DFT results

r²SCAN run on cubic AlCo2Fe (Fm-3m), in the Co2FeSi lattice finished: average Fermi velocity = 6.920 10⁵ m/s, maximum atom-resolved spin moment = 2.902 μ_B; vs experiment: CoFe0.5Al0.5 (Pm-3m): ordered moment = 2.68 μB (film, 10 nm, for Fe, 300 K, XMCD sum rules)